Task: estimate the PBEsol+DMFT result for MnCo4Tl2In in Pmmm, orthorhombic.
Answer: largest lasting moment of a d shell in the paramagnet 3.593 μB and largest instantaneous moment of a d shell 3.739 μB

Q: What does LDA give for TaW3Si8 in Pmmm, orthorhombic (remark: doubtful: it includes the strain energy of another functional's geometry)?
A: The formation energy is -0.47 eV per atom.

Q: What does WC give for CsAcSe2 in P6_3/mmc, hexagonal (biaxially strained by +1.6% in the (11-20) plane, cell otherwise fixed)?
A: The calculated band gap is 2.39 eV.

Task: estimate the PET-OMat-S (machine-learned potential) result for Ba2SrTeS2 in Cm, monoclinic.
Answer: transverse speed of sound in a polycrystal 2.201 km/s and elastic Debye temperature 222.2 K

Q: What does r2SCAN give for Na2Li2SrP2 in R-3m, rhombohedral?
A: The electron effective mass is 0.42 electron masses.

Task: estimate the PBEsol result for CuS2 in Pnnm, orthorhombic.
Answer: volume 15.8 Å³ per atom
Experimentally, CuS2 (P21) has a volume of 15.46 Å³/atom (293 K, diffraction).

Q: What does WC give for AgNi3Al4 in Cmmm, orthorhombic?
A: The density of states within about 0.2 eV of the Fermi level is 0.327 states/eV per atom.

Q: What does PBEsol give for MgTe in Fm-3m (at 0.5 GPa)?
A: The static dielectric constant is 22.2.
Measurements on MgTe (β, wurtzite, P63mc) at ambient pressure find a static permittivity of 6.1.